## LiAgCl2 (R-3m)
optB88-vdW results
mean atomic volume: 19.6 Å3/atom

## Lu2GaScO6 (P-6m2)
LDA results
mean atomic volume: 12.1 Å3/atom

## TiV2NbO8 (Pmmm), at 5 GPa
SevenNet-0 (machine-learned potential) results
mean atomic volume: 10.9 Å3/atom

## Li4CuAsF3 (P6/mmm), +1.5% strain applied along the [0001] axis
PET-OMat-S (machine-learned potential) results
mean atomic volume: 13.3 Å3/atom

## AuCuSn8 (C222)
optB88-vdW results
mean atomic volume: 25.6 Å3/atom

## In2GaAlSb4 (P-4m2), +3% strain applied along the [001] axis
GGA-PBEsol results
mean atomic volume: 32.0 Å3/atom

## Ti2AlN MAX phase, (0001)-plane biaxial strain: -1.6%
SevenNet-0 (machine-learned potential) results
mean atomic volume: 13.1 Å3/atom

## WMoSSe3 (P3m1)
GFN1-xTB (tight binding) results
mean atomic volume: 18.8 Å3/atom

## rutile-type PdF2
GGA-PBEsol results
mean atomic volume: 13.5 Å3/atom
experiment: volume 13.87 Å³/atom (diffraction)

## BP (P-6m2)
LDA results
mean atomic volume: 15.5 Å3/atom
experiment: BP (F-43m): volume 11.68 Å³/atom (diffraction)

## Al8C3Si3 (Cm), +2% biaxial strain in the (001) plane
GGA-PBE results
mean atomic volume: 16.4 Å3/atom

## ReSSe (P-1), (001)-plane biaxial strain: +1%
PBE+D3(BJ) results
mean atomic volume: 19.2 Å3/atom

## LaAgSTe (P2_1/c), (010)-plane biaxial strain: +1.6%
GGA-PBE results
mean atomic volume: 26.1 Å3/atom

## Ga4Al3As7 (Cm), ordered, space group Cm, 43% unlike pairs
MACE-MPA-0 (machine-learned potential) results
mean atomic volume: 23.5 Å3/atom

## Au2BiScO4 (P-3m1), (0001)-plane biaxial strain: +0.75%
r²SCAN results
mean atomic volume: 16.1 Å3/atom

## Pt (Fm-3m)
GGA-PBE results
mean atomic volume: 15.6 Å3/atom
experiment: volume 15.08 Å³/atom (diffraction)

## ordered BiTe0.25Se0.75 (R-3m), (0001)-plane biaxial strain: +1%
GFN1-xTB (tight binding) results
remark: doubtful: it relaxed to a cell whose proportions differ from the given one's by over 8%
mean atomic volume: 25.8 Å3/atom

## ordered Mo0.5W0.5O3 (P4mm)
GGA-PBE results
mean atomic volume: 14.5 Å3/atom

## MgAl (P2/m), +0.5% strain applied along the [001] axis
GGA-PBEsol results
mean atomic volume: 19.3 Å3/atom

## Si (Ia-3), at 4.5 GPa
r²SCAN results
mean atomic volume: 17.5 Å3/atom
experiment: Si (Ia-3) at ambient pressure: volume 18.26 Å³/atom (diffraction)

## Sr2HfSnS6 (P4/mmm), at 2.5 GPa
GGA-PBEsol results
mean atomic volume: 23.2 Å3/atom

## HfZrGe2S8 (P422)
GGA-PBEsol results
mean atomic volume: 18.7 Å3/atom

## MgSiAs2 (Pna2_1)
GGA-PBE results
mean atomic volume: 24.2 Å3/atom

## LaPt3Ga2 (P6/mmm), (0001)-plane biaxial strain: +1%
GGA-PBEsol results
mean atomic volume: 18.2 Å3/atom